PBE predicts that rock-salt calcium monosulfide (-0.75% biaxial strain in the (001) plane) (remark: doubtful) has an effective mass of electrons of 0.42 m_e.

HSE06@PBE gives ordered Ga₀.₅Al₀.₅N (P-4m2, tetragonal) a computed band-gap energy of 4.1 eV.

PET-MAD-S 1.6 (machine-learned potential) predicts that VNbCO (P3m1) has a bulk elastic modulus of 253 GPa.

HSE06 gives YGaN2 (P3m1) a computed min. direct gap of 2.356 eV.

PBEsol gives CuPt-ordered In₀.₅Al₀.₅P (R3m, rhombohedral) a volume per atom of 23 Å³ per atom.

PBEsol predicts that γ-copper monobromide (F-43m, cubic) has a volume per atom of 22 Å³ per atom. When CuBr (F-43m) is measured, the volume is 23.03 Å³/atom (diffraction).

WC gives A7 elemental antimony (at 0.5 GPa) (remark: doubtful) an average DOS within approximately ±0.2 eV of the Fermi level of 0.092 states/eV per atom.

WC gives perovskite KMgF3 (Pm-3m) a volume per atom of 13 Å³ per atom. Measurements on it find a volume of 12.70 Å³/atom (diffraction).

PET-MAD-S 1.6 (machine-learned potential) gives rhombohedral barium metatitanate (R3m, rhombohedral) (-1.5% uniaxial strain along [0001]) a volume per atom of 13 Å³ per atom. As measured, unstrained BaTiO3 (R3m) has a volume of 12.83 Å³/atom (diffraction).

r2SCAN gives TiWHfC (P-6m2, hexagonal) a ΔHf of -0.2 eV atom⁻¹.

PBEsol predicts that rock-salt scandium monoarsenide (Fm-3m, cubic) (at 5 GPa) has a volume per atom of 19 Å³ per atom. Experimentally, ScAs (Fm-3m) at ambient pressure has a volume of 20.39 Å³/atom (diffraction).

PBEsol predicts that MgCN2 (R-3m) has a direction-averaged hole mass mh (harmonic mean) of 1.171 m_e.

PBEsol predicts that B₃As₂Sb (P3m1, trigonal) has a direction-averaged hole mass mh (harmonic mean) of 0.238 m_e, a G_VRH of 108.9 GPa, an aggregate Young's modulus Y (VRH) of 253.2 GPa, a second-order elastic constant C11 of 278.5 GPa and a second-order elastic constant C12 of 52.06 GPa.

optB88-vdW predicts that aluminium antimonide (AlSb) (+0.75% uniaxial strain along [111]) (remark: doubtful) has an effective mass of electrons of 0.17 m_e. Experimentally, unstrained AlSb (zincblende, F-43m) has an electron mass of 0.39 m_e.

PET-OMAD-S (machine-learned potential) predicts that TlCu₂S₂ (I4/mmm, tetragonal) has a G_VRH of 19.18 GPa, an aggregate Young's modulus Y (VRH) of 50.79 GPa, a second-order elastic constant C11 of 89.24 GPa, a second-order elastic constant C12 of 31.70 GPa, a second-order elastic constant C13 of 34.95 GPa and a second-order elastic constant C33 of 59.11 GPa.

PBEsol gives gallium mononitride (GaN) a bulk elastic modulus of 189 GPa. Experimentally, it has a bulk modulus of 180 GPa.

HSE06 gives ordered Cd₀.₅Hg₀.₅Te (R3m, rhombohedral) a computed band-gap energy of 0.3 eV.

PET-OMat-S (machine-learned potential) predicts that hexagonal InGaO3 (P63/mmc) has a lowest zone-centre optic mode frequency (negative when imaginary) of 81.20 cm⁻¹, a κl,avg (300 K) of 16.83 W/(m·K), a phonon thermal conductivity perpendicular to the c-axis at 300 K of 18.14 W/(m·K), a lattice thermal conductivity κL along c at 300 K of 14.22 W/(m·K) and a directionally averaged lattice thermal conductivity at 300 K without isotope scattering of 16.90 W/(m·K).

vdW-DF gives Ga2PAs (R-3m) a ΔHf of 0.0 eV atom⁻¹.

PET-OMAD-S (machine-learned potential) predicts that Nb3Ir (Pm-3n) has a G_VRH of 85.27 GPa, an aggregate Young's modulus Y (VRH) of 224.8 GPa, a second-order elastic constant C11 of 358.0 GPa, a second-order elastic constant C12 of 129.7 GPa, a second-order elastic constant C44 of 70.05 GPa and a ν (Hill average) of 0.318.

PET-OMAD-S (machine-learned potential) gives D022 Ga₃Ta a bulk elastic modulus of 132 GPa.

PBE gives Ca₃NSb (Pm-3m, cubic) a ΔHf of -1.1 eV atom⁻¹.

PBEsol predicts that fluorite-type SrCl2 (Fm-3m) has a G_VRH of 14.94 GPa, an aggregate Young's modulus Y (VRH) of 39.64 GPa, a second-order elastic constant C11 of 72.86 GPa, a second-order elastic constant C12 of 20.88 GPa, a second-order elastic constant C44 of 10.13 GPa and a max. Γ phonon freq. (computed cell) of 207.6 cm⁻¹. In the lab, it shows a shear modulus of 14.34 GPa (fluorite, 300 K, Hill average of single-crystal constants, pulse ultrasonic elastic constants), a C11 of 68 GPa (fluorite, single crystal, 300 K, ultrasonic), a C12 of 17.3 GPa (195 K, ultrasonic pulse echo) and a C44 of 9.72 GPa (195 K, ultrasonic pulse echo).

revTPSS gives Al₂GaBN₄ (I-42m, tetragonal) (+1.6% biaxial strain in the (100) plane) a volume per atom of 10 Å³ per atom.

PBE gives GaInScN₃ (P3m1, trigonal) a lowest zone-centre optic mode frequency (negative when imaginary) of 113.8 cm⁻¹.

PBE predicts that NiAs-type vanadium monophosphide has an average DOS within approximately ±0.2 eV of the Fermi level of 0.647 states/eV per atom and a mean carrier speed at the Fermi energy of 2.298 10⁵ m/s.

PBEsol gives B2 MgAg (Pm-3m) (remark: without LO-TO splitting) a highest Γ-point phonon frequency of 209 cm⁻¹.

PBEsol predicts that full-Heusler SnNi₂Ti has a volume per atom of 14 Å³ per atom. When it is measured, the volume is 14.11 Å³/atom (diffraction).

r2SCAN gives CsCl-type AgLi a volume per atom of 16 Å³ per atom. Experiment gives AgLi (Pm-3m) a volume of 15.90 Å³/atom (diffraction).

PBE gives YScP2O8 (I-4m2) a volume per atom of 12 Å³ per atom.

GW (G0W0@PBEsol) gives aluminium arsenide (AlAs) a computed band-gap energy of 1.9 eV. Measurements on it find a band gap of 2.16 eV (298 K).

r2SCAN gives niobium indium carbide MAX phase a volume per atom of 16 Å³ per atom.